Computed values

PET-OMat-S+D3(BJ) (machine-learned potential) predicts that beta-tin nitride (+2% biaxial strain in the (11-20) plane) has an energy relative to the unstrained cell of 5.145 meV/atom and a mean in-plane stress, positive in tension of 1.682 GPa.

DFT-PBE predicts that CsCl-type ZrRu (-1.2% biaxial strain in the (001) plane) has a density of states within about 0.2 eV of the Fermi level of 0.326 states/eV per atom, a mean Fermi velocity of 6.539 10⁵ m/s, an energy relative to the unstrained cell of 5.817 meV/atom and a mean in-plane stress, positive in tension of -4.510 GPa.

GW (G₀W₀@PBEsol) predicts that ordered Ge0.5Si0.5O2 [No. 65] (+1% biaxial strain in the (100) plane) has a calculated smallest direct gap of 4.740 eV.

DFT-PBEsol gives BaMgOS [R3m] a volume of 19.6 Å³/atom.

PW91 gives Ag2TaNbO6 [No. 146] a mean electron mass of 0.63 m_e.

PET-MAD-S 1.6 (machine-learned potential) predicts that Sc8AlInN10 [P2/m] (+1.5% biaxial strain in the (001) plane) has an energy relative to the unstrained cell of 7.354 meV/atom and a mean in-plane stress, positive in tension of 6.910 GPa.

rev-vdW-DF2 predicts that Ti2Sn2S5Se3 [No. 6] (-0.8% uniaxial strain along [100]) has a density of states within about 0.4 eV of the Fermi level of 0.300 states/eV per atom, an energy relative to the unstrained cell of 0.460 meV/atom and a uniaxial stress, positive in tension of -0.766 GPa.

DFT-PBEsol gives Ge3Si3N8 [R3] a lattice constant a of 9.409 Å, a lattice constant c of 5.778 Å, a density of 4.658 g/cm³, a mean distance to the nearest neighbour of 1.771 Å, a shortest distance from N to its first shell of neighbours of 1.738 Å and a longest distance from N to its first shell of neighbours of 1.867 Å.

DFT-PBE gives alpha-lithium nitride (-1% biaxial strain in the (0001) plane) a volume of 10.8 Å³/atom. In the lab, unstrained Li3N (P6/mmm) shows a volume of 11.36 Å³/atom (diffraction).

DFT (r2SCAN) predicts that Ti4AlSi3 [No. 139] has a density of states within about 0.2 eV of the Fermi level of 0.512 states/eV per atom.

SCAN predicts that HfGeTi2O8 [No. 25] (-1% biaxial strain in the (001) plane) has a mean electron mass of 0.56 m_e.

PBE+U predicts that BaCuCrF7 [No. 5] has a net moment of 0.20 μB/atom.

MACE-MPA-0+D3(BJ) (machine-learned potential) predicts that LuScTa2O8 [P2] (-2.25% biaxial strain in the (001) plane) has a volume of 11.7 Å³/atom.

rSCAN predicts that rutile zinc fluoride [No. 136] (remark: doubtful: it includes the strain energy of another functional's geometry) has an energy of formation of -2.59 eV/atom. When it is measured, the formation enthalpy is -764.4 kJ/mol (298 K, fluorine bomb calorimetry).

optB88-vdW predicts that CoNi2Cu [No. 10] has a density of states within about 0.2 eV of the Fermi level of 1.300 states/eV per atom, a mean Fermi velocity of 2.370 10⁵ m/s, a spin polarisation near the Fermi level of -71.42 % and a largest spin moment on one atom of 1.585 μB.

DFT (r2SCAN) gives BaPbTi2O6 [No. 123] an energy of formation of -2.96 eV/atom.

DFT (r2SCAN) predicts that BaCaHf2O6 [No. 123] has an energy of formation of -3.57 eV/atom.

rSCAN predicts that Pb2SnS2Se [Imm2] (+1% uniaxial strain along [100]) (remark: doubtful: so small a gap may close between the k-points) has a calculated band gap of 0.02 eV.

DFT-PBE predicts that ZrO2 (zirconia) [No. 137] has a mean electronic relative permittivity of 5.520, a long-wavelength refractive index (mean over directions) of 2.349 and a birefringence (extraordinary less ordinary index) of -0.127. As measured, ZrO2 (P42/nmc) has an electronic permittivity of 4.9 (tetragonal, average over directions). As measured, ZrO2 (baddeleyite, P21/c) has a size of the birefringence of 0.07 (greatest minus least index). As measured, ZrO2 (tetragonal, P42/nmc) has a refractive index of 2.05 (film, visible region, approximate).

DFT-PBEsol gives ordered Sn0.5Ge0.5O2 [No. 65] (+1% biaxial strain in the (001) plane) an energy relative to the unstrained cell of 1.913 meV/atom and a mean in-plane stress, positive in tension of 3.153 GPa.

DFT-PBEsol gives ordered Ta0.6Nb0.4Ru [No. 123] (-3% biaxial strain in the (110) plane, other dimensions held) (remark: doubtful) an energy relative to the unstrained cell of 54.08 meV/atom.

DFT-PBEsol predicts that CoNiAl2 [No. 225] has a density of states within about 0.2 eV of the Fermi level of 0.559 states/eV per atom, a mean Fermi velocity of 4.214 10⁵ m/s, a spin polarisation near the Fermi level of -20.29 % and a largest spin moment on one atom of 0.632 μB.

DFT-PBEsol gives W2MoO9 [No. 123] (at 2 GPa) a volume of 13.6 Å³/atom.

DFT-PBEsol predicts that LaGaO3 (lanthanum gallate) [No. 74] (-0.8% biaxial strain in the (010) plane) has an energy relative to the unstrained cell of 1.671 meV/atom and a mean in-plane stress, positive in tension of -2.564 GPa.